Simulation summary

1. NiKAsO4 (space group R-3): r2SCAN magnetic moment 0.0 μB/atom
2. VMoSSe3 (space group P3m1), (0001) in-plane biaxial strain of -1%: r²SCAN+rVV10 magnetic moment 0.2 μB/atom
3. iron titanium oxide (Fe5TiO8) (space group R-3m), with the lattice vectors of Fe5NiO8: PBE (remark: doubtful) magnetic moment 1.3 μB/atom
4. strontium titanium iron oxide (Sr2TiFeO6) (space group Fm-3m), with the lattice vectors of Sr2RuFeO6: PBEsol magnetic moment 0.2 μB/atom
5. Mn3P2O8 (space group P21/c): r2SCAN magnetic moment 0.4 μB/atom
6. nickel iridium chloride (NiIrCl6) (space group C2), uniaxial ε_[100] = -4.5%, ε⊥ = 0: LDA magnetic moment 0.1 μB/atom
7. rubidium europium chloride (Rb4EuCl6) (space group R-3c): PBE+U magnetic moment 0.6 μB/atom
8. tetrataenite (FeNi), uniaxial ε_[100] = +1.5%, ε⊥ = 0: LDA magnetic moment 1.5 μB/atom [experimental value: unstrained FeNi (alloy, Fm-3m): saturation moment per atom = 1.64 μB (magnetic induction)]